DFT results

At the a Pourbaix diagram (r²SCAN, with tabulated energies of ions and oxides) level, layered LiTiO₂ (pH: 7) shows a thermodynamic driving force for aqueous decomposition at pH 7 and a potential of 0 V of 0.35 eV per atom, an atomic fraction lost to dissolution or gas evolution at pH 7 and 0 V (excluding O and H) of 50 % and a volume ratio of oxygen-containing solid products to the parent phase at pH 7 and 0 V of 0.9.